Simulation summary

Compound & Space group & System & Theory & Remark & Result & experimental value \\
\hline
alunite (KAl3(SO4)2(OH)6) & - & - & r2SCAN0, Reuss's bound, as under hydrostatic pressure & - & compression modulus 57 GPa & - \\
ReB4 & P63/mmc & - & BLYP, Reuss's bound, as under hydrostatic pressure & - & compression modulus 273 GPa & - \\
cubic perovskite potassium manganese fluoride & Pm-3m, No. 221 & - & DFT-PBEsol & - & V/N 14.4 Å³/atom & volume 14.65 Å³/atom (293 K, diffraction) \\
aeschynite-type calcium metatantalate & - & - & r2SCAN+rVV10 & - & total (electronic + ionic) dielectric constant 37.0 & CaTa2O6 (phase not stated): static permittivity 21.2 (ceramic, microwave frequency) \\
beta-NaFeO2-type lithium thioindate & - & - & SCAN & - & calculated direct band gap 2.72 eV & band gap 3.59 eV (298 K) \\
Tl2Hg3S4 & C2/c, No. 15 & - & vdW-DF2 & it relaxed far from the starting structure & enthalpy of formation -0.19 eV per atom & - \\
PbO & P4/nmm & - & HSEsol & of the electrons alone, at long wavelengths & real part of the refractive index 2.34; birefringence 0.0609 & refractive index 2.61 (litharge, average index, visible), size of the birefringence 0.13 (litharge, at 671 nm, ordinary minus extraordinary index, Li light) \\
cubic perovskite strontium germanate & - & - & DFT (r2SCAN) & - & cell parameter a 3.803 Å & - \\
rhombohedral cesium germanium chloride & R3m, No. 160 & - & B3LYP & it relaxed far from the starting structure & enthalpy of formation -1.48 eV per atom & - \\
rock-salt KBr & Fm-3m & on the r2SCAN+rVV10 structure & G0W0 from PBE & - & calculated E_g 7.26 eV & band gap 7.5 eV (rock-salt, approximate) \\
K2CuNbS4 & Fddd, No. 70 & - & revPBE+D3 & - & calculated E_g 1.98 eV & - \\
Cu2NiSn & Fm-3m, No. 225 & - & DFT-PBEsol & - & cell parameter a 5.974 Å & a = 5.92 Å (Cu2AlMn type (L21)) \\
calomel (mercurous chloride) & - & - & RPBE & it relaxed far from the starting structure & calculated direct band gap 3.65 eV & - \\
hcp Tb & P63/mmc & - & rev-vdW-DF2 & 4f moments left out & m_spin(Tb) 0.00 μB & ordered moment 9.5 μB (hcp, for Tb, neutron diffraction) \\
Ba2V2Te2O11 & P2_1/m, No. 11 & - & LAK & - & calculated E_g 3.61 eV & - \\
cesium tin iodide & Pnma, No. 62 & - & DFT (r2SCAN) & it relaxed far from the starting structure & V/N 47.3 Å³/atom & volume 43.59 Å³/atom (300 K, diffraction) \\
B1 lead selenide & - & - & AM05 & - & shear modulus (isotropic average) 29.8 GPa; isotropic Young's modulus 74.9 GPa; aggregate Poisson's ratio 0.258; elastic constant C11 132 GPa; elastic constant C12 11.5 GPa; elastic constant C13 11.5 GPa & shear modulus 25.3 GPa (300 K, ultrasonic pulse-echo), Young's modulus 64.3 GPa (polycrystal, PECS sintered, resonant ultrasound spectroscopy), Poisson's ratio 0.29 (300 K, ultrasonic pulse-echo), C11 124 GPa (300 K), C12 19.3 GPa (300 K) \\
ReO3-type scandium fluoride & - & - & revPBE & - & shear modulus (isotropic average) 39.6 GPa; isotropic Young's modulus 103 GPa; aggregate Poisson's ratio 0.295; elastic constant C11 215 GPa; elastic constant C12 17.4 GPa; elastic constant C13 17.4 GPa & - \\
PbAlO(BO3) & Pnma & - & r2SCAN+D4 & - & V/N 11.4 Å³/atom & volume 11.33 Å³/atom (diffraction) \\
K6Yb3P5S20 & C2/c, No. 15 & - & r2SCAN+rVV10 & - & cell parameter a 26.977 Å; lattice parameter b 12.537 Å; unit-cell parameter c 25.183 Å; unit cell parameter beta 118.15 deg & - \\
strontium lithium nitridoaluminate & P-1, No. 2 & - & BEEF-vdW & - & cell parameter a 5.886 Å; lattice parameter b 7.532 Å; unit-cell parameter c 9.995 Å; α 83.69 deg; unit cell parameter beta 76.85 deg; unit-cell parameter γ 79.61 deg & - \\
EuMnO3 & Pnma & - & BLYP & - & V/N 11.8 Å³/atom & volume 11.67 Å³/atom (diffraction) \\
PrNi5 & P6/mmm, No. 191 & - & DFT-PBE & - & V/N 14.3 Å³/atom & volume 14.17 Å³/atom (diffraction) \\
alpha-zirconium tungstate & - & - & SCAN & - & shear modulus (isotropic average) 31.9 GPa; isotropic Young's modulus 86.5 GPa; aggregate Poisson's ratio 0.356; elastic constant C11 152 GPa; elastic constant C12 74.0 GPa; elastic constant C13 74.0 GPa & C11 127.6 GPa (alpha, cubic, single crystal, 300 K, pulse-echo ultrasound), C12 75.5 GPa (0 K, resonant ultrasound) \\
CsCdAuS2 & Cmme & - & r2SCANh & - & V/N 28.8 Å³/atom & volume 27.93 Å³/atom (diffraction) \\
β-barium orthotitanate & - & - & DFT-PBEsol & - & V/N 17.3 Å³/atom & volume 17.65 Å³/atom (diffraction) \\
Bi3O4Cl & C2/c & - & DFT-PBEsol & - & enthalpy of formation -1.28 eV per atom & - \\
YAg & Pm-3m, No. 221 & - & optB86b-vdW & - & enthalpy of formation -0.37 eV per atom & formation enthalpy -53.6 kJ/mol \\
α-GeSe & Pnma & on the r2SCAN+rVV10 structure & DD-RSH-CAM with spin-orbit coupling & - & calculated direct band gap 1.29 eV & smallest direct gap 1.15 eV (single crystal, room-temperature absorption) \\
CsYCdSe3 & Cmcm, No. 63 & on the r2SCAN+rVV10 structure & PBE0 & - & calculated direct band gap 3.80 eV & optical gap 2.54 eV (for light along the 11.1 Å axis, at an unstated temperature, by optical absorption, on a single crystal) \\
rock-salt lanthanum nitride & - & - & revPBE & - & sound velocity, longitudinal 5.55 km/s; transverse sound velocity 3.13 km/s; θ_D 389 K & Debye temperature 300 K (calorimetric) \\
CdI2-type tin diselenide & - & - & HSE06+D3 & - & calculated direct band gap 1.83 eV & smallest direct gap 1.62 eV (optical measurement) \\